DFT results

| compound | symmetry | system | theory | remark | result | experiment |
|---|---|---|---|---|---|---|
| monoclinic ordered Ge1.5Si1.5N4 | No. 6 | neutral Ge vacancy (site 1 of 3), 28-atom supercell, referenced to the pure elements | DFT (PBE) | - | formation energy 8.46 eV | - |
| monoclinic Ga7AsSb6 | No. 8 | Sb-site Sn (site 3 of 6), site fraction 1/18 | DFT (PBE) | - | substitution energy 0.67 eV | - |
| monoclinic HfPt2Se6 | No. 12 | nanosheet, 1-layer slab | PBE+D3(BJ) | - | computed band gap 0.72 eV | - |
| In3PAs2 | P3m1 | (11-20) surface, 8.6 Å film | AM05 | - | ionization energy 4.93 eV | - |
| monoclinic Mg2Cd2ZnHgTe6 | No. 5 | - | PET-MAD-S 1.6 (machine-learned potential) | - | shear modulus (Hill average) 14.59 GPa; Young's modulus (Hill average) 38.89 GPa; highest zone-centre vibration of the computed cell 268.6 cm⁻¹; energy of mixing from MgCdHgTe3 and MgCdZnTe3 in the Imm2 structure -1.931 meV/atom; Poisson's ratio (Hill average) 0.333; longitudinal speed of sound in a polycrystal 3.285 km/s | - |
| TaSiC2 | R3m | - | DFT (PBEsol) | - | volume 12.2 Å³ per atom | - |
| 3R-TaS2 | - | nanosheet, N = 2 layers | DFT (LDA) | - | work function 6.19 eV | TaS2 (P63/mmc): work function 5.6 eV |
| SnCu | - | slab model of the (10-10) surface, thickness: approx. 11 Å | DFT (PBEsol) | doubtful | density of states within about 0.2 eV of the Fermi level 0.468 states/eV per atom | - |
| WC-type ZrS(11-20) | - | 8.6-Å-thick slab | DFT (PBE) | - | surface energy 1.69 J/m² | - |
| HfZrSe6 | Pm | sheet, 1 layer | PBE+D3(BJ) | - | cleavage energy 0.44 J/m² | - |
| monoclinic Pb6S5Se(100) | No. 12 | 6.4-Å-thick slab | PET-OMat-S (machine-learned potential) | - | surface energy 0.46 J/m² | - |
| TlGaTeS | R3m | sheet, 4 layers | r2SCAN+SOC | doubtful: it includes the strain energy of another functional's geometry | cleavage energy 0.03 J/m² | - |
| orthorhombic TlCl | No. 63 | at a (100) biaxial strain of -0.5% | DFT (PBE) | - | computed widest gap near the Fermi level 2.257 eV; computed gap between filled and empty levels 2.257 eV | unstrained TlCl (CsCl structure, Pm-3m): band gap 3.25 eV (4.2 K, indirect, X6+ to R6-) |
| orthorhombic Rb2SnBr2I4 | No. 44 | - | SevenNet-0+D3(BJ) (machine-learned potential) | - | volume 39.0 Å³ per atom | - |
| K2NbSbO6 | Fm-3m | Hf substituting for Nb, 1 in 4 | LAK | - | computed widest gap near the Fermi level 2.610 eV; computed gap between filled and empty levels 0.000 eV | - |
| orthorhombic Ba4Ti2PtO10 | No. 64 | neutral Ti vacancy, 34-atom supercell, referenced to the pure elements | SevenNet-l3i5+D3(BJ) (machine-learned potential) | - | formation energy 12.56 eV | - |